Within rev-vdW-DF2, Zr2TiS4Se2 (P3m1) (+3% uniaxial strain along [11-20]) is found to have a volume of 22.5 Å³ per atom.

Within r²SCAN, Cu2Cr3TaS8 (R-3m) (remark: not the ground state) is found to have a volume of 17.6 Å³ per atom.

Within MACE-MPA-0 (machine-learned potential), In2AlN3 (I4/mmm) is found to have a volume of 11.7 Å³ per atom.

Within MACE-MPA-0 (machine-learned potential), Au2ZnGa3 (Pn-3m) is found to have a volume of 19.6 Å³ per atom.

SrCu2SiTe4 (I222) was studied in PET-MAD-S 1.6 (machine-learned potential), where its volume equals 29.1 Å³ per atom.

ZrRh6Al (P4/mmm) (biaxially strained by +1% in the (001) plane) was studied in GGA-PBEsol, where its volume equals 14.3 Å³ per atom.

Within r²SCAN, Cd2NiC10N4O8H14Cl4 (P-1) is found to have a volume of 12.2 Å³ per atom.

Within MACE-MPA-0 (machine-learned potential), Pt3Pb7 (Im-3m) is found to have a volume of 25.8 Å³ per atom.

Ba2FeMoO6 (P4/mmm) was studied in GGA-PBEsol, where its volume equals 12.9 Å³ per atom. Experiment gives Ba2FeMoO6 (Fm-3m) a volume of 13.13 Å³/atom (diffraction).

Zr3Ir2PdAl3 (P-62m) was studied in r²SCAN, where its volume equals 17.4 Å³ per atom.

Within r²SCAN, ThRhSb (F-43m) is found to have a volume of 25.1 Å³ per atom.

KSbI4 (C2/m) (biaxially strained by +0.75% in the (100) plane) was studied in HSE06+D3, where its volume equals 44.7 Å³ per atom.

BiAs7S12 (Pm) (biaxially strained by +1.6% in the (010) plane) was studied in PET-OMAD-S+D3(BJ) (machine-learned potential), where its volume equals 20.1 Å³ per atom.

Within r²SCAN, PdGaSn (P4mm) (under 4 GPa pressure) is found to have a volume of 17.9 Å³ per atom.

Within HSE12, Mo2Sb3 (R-3c) is found to have a volume of 22.2 Å³ per atom.

Sb3AsP12 (R3m) was studied in r2SCAN+rVV10, where its volume equals 21.5 Å³ per atom.

InIrF6 (R-3) was studied in r²SCAN, where its volume equals 13.3 Å³ per atom.

La2Ni3MnSn4 (P-4m2) was studied in HSE (remark: not the ground state), where its volume equals 21.1 Å³ per atom.

Nb4V2Mo3 (P-3m1) (-1% biaxial strain in the (0001) plane) was studied in GGA-PBEsol, where its volume equals 15.6 Å³ per atom.

TlF (Cmcm) was studied in rev-vdW-DF2, where its volume equals 22.7 Å³ per atom. Measurements on TlF (Pma2) find a volume of 21.63 Å³/atom (diffraction).

Within GGA-PBEsol, Sc2Cu2Ga (P4/mbm) (+1.2% [110] uniaxial strain) is found to have a volume of 16.5 Å³ per atom.

Within r²SCAN, CoFe2Si (Fm-3m) (remark: doubtful) is found to have a volume of 11.2 Å³ per atom.

Y8C2BiPb3 (Amm2) (biaxially strained by +0.8% in the (001) plane) was studied in PET-MAD-S 1.6 (machine-learned potential), where its volume equals 26.9 Å³ per atom.

Sc2SeO5 (Aem2) was studied in MACE-MPA-0+D3(BJ) (machine-learned potential), where its volume equals 12.6 Å³ per atom.